* KRhF6 (R-3): r2SCAN (remark: without LO-TO splitting) highest zone-center phonon frequency 640 cm-1
* orthorhombic CoCu3 (Pmmm, No. 47): PBEsol (remark: without LO-TO splitting) highest zone-center phonon frequency 274 cm-1
* monoclinic CuAuRb2Se2 (C2/m, No. 12), [100] axis strained uniaxially by -1%: PBEsol (remark: without LO-TO splitting) highest zone-center phonon frequency 317 cm-1
* Fe2SiGe (P4/mmm): HSE06 (remark: without LO-TO splitting) highest zone-center phonon frequency 363 cm-1
* rhombohedral NiCu2Ir2 (R-3m, No. 166), in the unit cell of Ir2Cu2Pd: r2SCAN (remark: without LO-TO splitting) highest zone-center phonon frequency 231 cm-1
* orthorhombic Sn2PbS2Se (Cmc21, No. 36): PET-MAD-S 1.6 (machine-learned potential) (remark: without LO-TO splitting) highest zone-center phonon frequency 215 cm-1
* rhombohedral CuNiIrBa (R3m, No. 160): HSE06 (remark: without LO-TO splitting) highest zone-center phonon frequency 237 cm-1
* tetragonal Cu2AgBr4 (I-4, No. 82), in the unit cell of AgCu2I4: PET-OMat-S (machine-learned potential) (remark: without LO-TO splitting) highest zone-center phonon frequency 154 cm-1
* rhombohedral CrGeS2 (R-3m, No. 166): r2SCAN (remark: not the ground state; without LO-TO splitting) highest zone-center phonon frequency 341 cm-1
* In2GaN2As (P3m1): PBEsol (remark: without LO-TO splitting) highest zone-center phonon frequency 597 cm-1
* orthorhombic Mn3HgSTe3 (Amm2, No. 38), in the unit cell of HgZn3STe3: MACE-MPA-0 (machine-learned potential) (remark: without LO-TO splitting) highest zone-center phonon frequency 310 cm-1
* tetragonal PbHgS2 (P-4m2, No. 115): HSE06 (remark: without LO-TO splitting) highest zone-center phonon frequency 256 cm-1
* palmierite-type Nb2Ba3O8 (R-3m, No. 166), (0001) plane strained biaxially by -0.8%: PBEsol (remark: without LO-TO splitting) highest zone-center phonon frequency 848 cm-1
* orthorhombic Zn3CaMgO5 (Imm2, No. 44): PBEsol (remark: without LO-TO splitting) highest zone-center phonon frequency 577 cm-1
* orthorhombic SrNiGeZn2 (Cmcm, No. 63): r2SCAN (remark: without LO-TO splitting) highest zone-center phonon frequency 249 cm-1
* cubic ZnCoRuTa (F-43m, No. 216): HSE06 (remark: without LO-TO splitting) highest zone-center phonon frequency 256 cm-1
* CsScS2 (P63/mmc): r2SCAN (remark: without LO-TO splitting) highest zone-center phonon frequency 363 cm-1
* monoclinic Na2SiGeH6 (Pm, No. 6): PBEsol (remark: without LO-TO splitting) highest zone-center phonon frequency 1842 cm-1
* tetragonal Ni2PtY3 (P4/mmm, No. 123): PBEsol (remark: without LO-TO splitting) highest zone-center phonon frequency 190 cm-1
* orthorhombic Ni8V3Nb (Immm, No. 71), (001) plane strained biaxially by +0.5%: r2SCAN (remark: without LO-TO splitting) highest zone-center phonon frequency 287 cm-1
* rhombohedral H3SBr (R3m, No. 160), [1-100] axis strained uniaxially by -3%: PET-OMat-S+D3(BJ) (machine-learned potential) (remark: without LO-TO splitting) highest zone-center phonon frequency 2096 cm-1
* tetragonal ZnK2GeO4 (I-4, No. 82): r2SCAN+D3(BJ) (remark: without LO-TO splitting) highest zone-center phonon frequency 784 cm-1; vs expt.: ZnK2GeO4 (Pca21): highest zone-centre phonon 801.5 cm⁻¹ (powder, Raman)
* monoclinic HgCdMg2Se4 (Pm, No. 6), +1.5% (100) biaxial strain, out-of-plane dimension fixed: r2SCAN (remark: without LO-TO splitting) highest zone-center phonon frequency 287 cm-1
* TiIrGe (P-6m2), +0.75% uniaxial strain along [0001]: PET-OMat-S (machine-learned potential) (remark: without LO-TO splitting) highest zone-center phonon frequency 257 cm-1